First-principles data

| Formula | Symmetry | Method | Volume [Å3/atom] | lab value |
|---|---|---|---|---|
| AgO$_{6}$SbSr$_{2}$ | I4/m | DFT (PBEsol) | 13.3 | - |
| Ga$_{2}$LaPdPt | P4/nmm | PET-OMat-S (machine-learned potential) | 20.0 | - |
| ordered Ag$_{2}$Sn$_{0.5}$Si$_{0.5}$STe$_{2}$ | Cm | hybrid DFT (HSE06) | 28.7 | - |
| AlHf$_{2}$MgNi$_{4}$ | P$\bar{3}$m1 | DFT (r2SCAN) | 14.6 | - |
| AgNbRb$_{2}$Se$_{4}$ | Fddd | DFT (PBEsol) | 31.2 | volume = 32.20 Å³/atom (diffraction) |
| IrPd$_{5}$Zn$_{2}$ | Cmmm | DFT (r2SCAN) | 14.5 | - |
| ordered CaAuAs$_{0.5}$Sb$_{0.5}$ | P3m1 | SevenNet-0 (machine-learned potential) | 24.4 | - |
| MoNb$_{4}$Ni | P4/mmm | r2SCAN+rVV10 | 16.2 | - |
| NbTi$_{3}$ | Amm2 | DFT (PBEsol) | 16.8 | - |
| La$_{4}$PPdS$_{2}$ | P2/m | DFT (r2SCAN) | 26.8 | - |
| ordered ZnSn$_{0.5}$Ge$_{0.5}$P$_{2}$ | I$\bar{4}$ | DFT (r2SCAN) | 21.2 | - |
| SrCa3Se4 | Imma | hybrid DFT (HSE06) | 27.5 | - |
| MgSe$_{2}$Sr | R$\bar{3}$m | DFT (r2SCAN) | 25.4 | - |
| La$_{5}$Nb$_{2}$O$_{12}$ | C2/m | DFT (r2SCAN) | 15.6 | - |
| MnFe3Co2Ni4 | Pmm2 | MEAM (force field) | 11.4 | - |
| Pd2Ni | Immm | PET-OMat-S (machine-learned potential) | 13.9 | - |